PBE predicts that Ba$_{4}$In$_{2}$S$_{5}$Te$_{2}$(100) (P4/mbm, No. 127) (film 8.5 angstroms in thickness) has an electron affinity (EA) of 2.9 eV.

r²SCAN+D3(BJ) gives Ga$_{2}$AlP$_{2}$Sb(100) (I$\bar{4}$m2, No. 119) (film 6.1 angstroms in thickness) an electron affinity (EA) of 4.9 eV.

r²SCAN+D3(BJ) predicts that a sheet of BiSbSeTe2 (Pm) (1 layer) (remark: doubtful) has an electron affinity (EA) of 4.6 eV.

rVV10 gives an ultrathin sheet of orthorhombic GeS (Pnma, No. 62) (N = 2 layers) an electron affinity (EA) of 3.5 eV. Experiment gives GeS (Pnma) an electron affinity of 4.11 eV (photoemission ionisation energy minus band gap).

r²SCAN+rVV10 gives Ga$_{2}$NAs(11$\bar{2}$0) (P3m1, No. 156) (film 3.6 angstroms in thickness) an electron affinity (EA) of 3.2 eV.

PBEsol gives Cd$_{2}$PI(11$\bar{2}$0) (R3m, No. 160) (film 6.5 angstroms in thickness) an electron affinity (EA) of 3.8 eV.

revPBE+D3(BJ) predicts that ordered Mg$_{0.5}$Zn$_{0.5}$O(010) (Pmmn, No. 59) (film 6.4 angstroms in thickness) has an electron affinity (EA) of 2.8 eV.

PBE predicts that a (11$\bar{2}$0)-oriented film of ordered Mg$_{0.5}$Zn$_{0.5}$Se (~8 Å thick ({110} of the parent cubic lattice)) has an electron affinity (EA) of 3.6 eV.